Calculated properties

Calculations on a neutral Sc vacancy in ScAlN2 (P-4m2) (32-atom cell) with r2SCANh yield a calculated largest energy gap near the Fermi level of 1.326 eV, a calculated energy gap between occupied and unoccupied states of 1.055 eV, a M_tot per cell of 3 μB and a maximum spin magnetic moment on a single atom of 0.481 μB.

With GGA-PBEsol, we obtain for an I-on-Se substitution (I(Se)) (site 1 of 2) in orthorhombic LiGaSe2 (1 of 16 replaced) a calculated largest energy gap near the Fermi level of 1.821 eV and a calculated energy gap between occupied and unoccupied states of 0.000 eV. Experiment gives undoped LiGaSe2 (Pna21) a band gap of 3.13 eV (295 K, optical transmittance).

With HSE, we obtain for S3 Se3 Sn2 Ti1 (P3m1) a calculated largest energy gap near the Fermi level of 0.902 eV and a calculated energy gap between occupied and unoccupied states of 0.902 eV.

Calculations on a nanosheet of Bi1 Sb1 Te3 with HSE yield a calculated largest energy gap near the Fermi level of 1.128 eV and a calculated energy gap between occupied and unoccupied states of 1.128 eV.

With HSE06@PBE, we obtain for Hf1 O8 Zr3 (Immm) a calculated largest energy gap near the Fermi level of 5.576 eV and a calculated energy gap between occupied and unoccupied states of 5.576 eV.

With PBE0@PBE, we obtain for Y2GeSiO7 (Cm) a calculated largest energy gap near the Fermi level of 7.120 eV and a calculated energy gap between occupied and unoccupied states of 7.120 eV.

With PBEsol+D3, we obtain for Sn3S4Se2 (P-3m1) a calculated largest energy gap near the Fermi level of 0.715 eV and a calculated energy gap between occupied and unoccupied states of 0.715 eV.

With PBE0@PBE, we obtain for a C-on-N substitution (C(N)) (site 2 of 2) in beta-Ge3N4 (1 of 16 replaced) (remark: doubtful) a calculated largest energy gap near the Fermi level of 2.783 eV.

With HSE, we obtain for Ga6PAs5 (P3m1) a calculated largest energy gap near the Fermi level of 1.463 eV and a calculated energy gap between occupied and unoccupied states of 1.463 eV.

Calculations on a neutral Sn vacancy in SnGeSeTe (R3m) (28-atom cell) with HSE (remark: doubtful: the step to a band edge, which was taken from another method's bands, may not hold here) yield a calculated largest energy gap near the Fermi level of 0.674 eV and a calculated energy gap between occupied and unoccupied states of 0.488 eV.

With PBE+D3(BJ), we obtain for a Bi-on-Sn substitution (Bi(Sn)) in Ba1 F4 Sn1 (P4/nmm) (1 of 4 replaced) a calculated largest energy gap near the Fermi level of 2.509 eV and a calculated energy gap between occupied and unoccupied states of 0.000 eV.

Calculations on a neutral O vacancy (next to 1 Nb and 1 Sb) in NbSbO5 (Cc) (28-atom cell) with GGA-PBE yield a calculated largest energy gap near the Fermi level of 1.575 eV and a calculated energy gap between occupied and unoccupied states of 1.575 eV.

Calculations on t-ZrO2 with GGA-PBE yield a calculated largest energy gap near the Fermi level of 4.061 eV and a calculated energy gap between occupied and unoccupied states of 4.061 eV. In the lab, it shows a band gap of 5.8 eV (tetragonal).

Calculations on neutral antisite Ge on the Se sublattice (Ge(Se)) (site 1 of 4) in Ge1 Hg4 Se8 Sn1 (C2) (calculated in a cell of 28 atoms) with GGA-PBE yield a calculated largest energy gap near the Fermi level of 0.248 eV and a calculated energy gap between occupied and unoccupied states of 0.248 eV.

With GGA-PBEsol, we obtain for 3C-SiC a calculated largest energy gap near the Fermi level of 1.224 eV and a calculated energy gap between occupied and unoccupied states of 1.224 eV. In experiments on SiC (F-43m), the band gap is 2.2 eV (3C, bulk).

With HSE06@PBE, we obtain for neutral antisite Sb on the Ga sublattice (Sb(Ga)) in Ga1 In3 P3 Sb1 (R3m) (calculated in a cell of 32 atoms) a calculated largest energy gap near the Fermi level of 0.925 eV and a calculated energy gap between occupied and unoccupied states of 0.925 eV.

Calculations on chalcopyrite CuAlS2 (I-42d) with GGA-PBEsol yield a calculated largest energy gap near the Fermi level of 1.710 eV and a calculated energy gap between occupied and unoccupied states of 1.710 eV. When it is measured, the band gap is 3.49 eV (chalcopyrite, 300 K, direct, electroreflectance).

Calculations on Ge5 N8 Si1 (I-4) with HSE06@PBE yield a calculated largest energy gap near the Fermi level of 3.419 eV and a calculated energy gap between occupied and unoccupied states of 3.419 eV.

With GGA-PBE, we obtain for neutral antisite Ga on the Cd sublattice (Ga(Cd)) in Cd2 Ga3 In1 O8 (R-3m) (calculated in a cell of 28 atoms) a calculated largest energy gap near the Fermi level of 0.999 eV and a calculated energy gap between occupied and unoccupied states of 0.000 eV.

Calculations on Cd6 S5 Se1 (P3m1) with WC yield a calculated largest energy gap near the Fermi level of 0.911 eV and a calculated energy gap between occupied and unoccupied states of 0.911 eV.

Calculations on a neutral Si vacancy (V(Si)) (6-fold site) in Ge1 N4 Si2 (Imma) (calculated in a cell of 28 atoms) with GFN1-xTB (tight binding) yield a calculated largest energy gap near the Fermi level of 1.093 eV and a calculated energy gap between occupied and unoccupied states of 1.093 eV.

Calculations on a Te-on-Br substitution (Te(Br)) in Br1 Hg1 I1 (P-4m2) (dopant: Te, 12.5%) with HSE06@PBE (remark: doubtful) yield a calculated largest energy gap near the Fermi level of 0.822 eV. As measured, undoped Br1 Hg1 I1 (alloy, Cmc21) has a band gap of 2.7 eV (approximate absorption edge from UV-vis diffuse reflectance).

With GGA-PBEsol, we obtain for neutral interstitial Li (Li(i)) in O4 Si1 Zn2 (I-42d) (calculated in a cell of 28 atoms) a calculated largest energy gap near the Fermi level of 2.673 eV and a calculated energy gap between occupied and unoccupied states of 0.000 eV. Experimentally, undoped O4 Si1 Zn2 (willemite, R-3) has a band gap of 5.4 eV.

With GGA-PBEsol, we obtain for a neutral Mg vacancy (V(Mg)) (site 3 of 4) in Mg7 O8 Zn1 (Cmmm) (calculated in a cell of 64 atoms) a calculated largest energy gap near the Fermi level of 3.606 eV and a calculated energy gap between occupied and unoccupied states of 0.000 eV.

With GGA-PBEsol, we obtain for a Zn-on-Ga substitution (Zn(Ga)) in Al1 As3 Ga2 (Imm2) (1 of 10 replaced) a calculated largest energy gap near the Fermi level of 0.884 eV and a calculated energy gap between occupied and unoccupied states of 0.000 eV.

With HSE06@PBE, we obtain for a neutral Se vacancy (V(Se)) (site 3 of 4) in delta-GaSe (calculated in a cell of 48 atoms) a calculated largest energy gap near the Fermi level of 0.866 eV and a calculated energy gap between occupied and unoccupied states of 0.866 eV. In experiments on GaSe (P63mc), the band gap is 2.3 eV (film, 3 layers, 77 K, scanning tunnelling spectroscopy).

With DFT-LDA, we obtain for a B-on-Si substitution (B(Si)) (site 2 of 4) in O2 Si1 (P1) (1 of 8 replaced) a calculated largest energy gap near the Fermi level of 6.402 eV and a calculated energy gap between occupied and unoccupied states of 0.021 eV. Experimentally, undoped O2 Si1 (phase not stated) has a band gap of 9.0 eV (indirect).

Calculations on a neutral O vacancy (V(O)) (next to 3 Sn) in Mg2 O8 Sn3 (P63mc) (calculated in a cell of 26 atoms) with HSE06@PBE yield a calculated largest energy gap near the Fermi level of 2.149 eV and a calculated energy gap between occupied and unoccupied states of 2.149 eV.

With HSEsol, we obtain for a neutral Zn vacancy (V(Zn)) (site 2 of 2) in Ge1 N4 Sn1 Zn2 (Pc) (calculated in a cell of 32 atoms) a calculated largest energy gap near the Fermi level of 0.873 eV, a calculated energy gap between occupied and unoccupied states of 0.221 eV, a M_tot per cell of 2 μB and a maximum spin magnetic moment on a single atom of 0.497 μB.

With PBE+D3(BJ), we obtain for a neutral Cd-on-Zn antisite in CdZnSe2 (R3m) (under +2% of biaxial strain in the (0001) plane ({111} on the underlying cubic axes), 28-atom cell) a calculated largest energy gap near the Fermi level of 0.688 eV and a calculated energy gap between occupied and unoccupied states of 0.688 eV. Experiment gives undoped CdZnSe2 (alloy, F-43m) a band gap of 2.1 eV (experimental value quoted from Adachi's 2009 compilation).

Calculations on Hf1 S4 Sn1 (Imma) with GGA-PBEsol yield a calculated largest energy gap near the Fermi level of 0.331 eV and a calculated energy gap between occupied and unoccupied states of 0.331 eV.

Calculations on a neutral Zn interstitial in Zn2SSe (P-4m2) (32-atom cell) with r²SCAN yield a calculated largest energy gap near the Fermi level of 1.381 eV and a calculated energy gap between occupied and unoccupied states of 0.157 eV.